First-principles data

DFT-PBE predicts that a (0001) slab of niobium disilicide (t ≈ 13 Å, outermost Nb atoms replaced with Ta) has a calculated Eg of 0.00 eV.

HSE06@PBE gives a freestanding sheet of 2H beta-gallium monoselenide (2 layers thick) a calculated Eg of 2.26 eV. In experiments on GaSe (P63/mmc), the band gap is 2.3 eV (film, 3 layers, 77 K, scanning tunnelling spectroscopy).

DFT (r2SCAN) predicts that Pb3SSe2 (001) (space group #71) (12.8 Å thick film) has a CBM depth below vacuum of 3.62 eV.

DFT-PBE predicts that the (100) surface of TaVP2 (space group Imm2) (9.7 Å film) has an average distance from each atom to its closest neighbor of 2.391 angstrom, a distance between the top and bottom atomic planes of the slab of 8.317 angstrom and a shortest interatomic distance of 2.245 angstrom.

DFT-PBE predicts that YLuTa2O8 (space group #3) has an enthalpy of formation of -3.23 eV/atom.

DFT (LDA) predicts that a neutral Ge-on-Si antisite defect (Ge_{Si}) in ordered Sn0.25Si0.25Ge0.5 (space group #160) (28 atoms per supercell, pure elements as reference) (remark: doubtful: it includes the strain energy of another functional's geometry) has a formation energy of -0.21 eV.

DFT (r2SCAN) predicts that the (001) surface of rock-salt ZrN (space group Fm-3m) (11.4 Å film) has a surface energy σ of 1.57 J/m^2.

vdW-DF-cx gives zinc silicon nitride (11-20) (space group #160) (7.6 Å thick film) (remark: doubtful: it includes the strain energy of another functional's geometry) a surface energy σ of 1.59 J/m^2.